Simulation summary

Crystal & Symmetry & Functional & Volume [Å³/atom] & experimental value \\
\hline
GdPb3 & Pm-3m & r²SCAN+rVV10 & 28.2 & volume 28.13 Å³/atom (diffraction) \\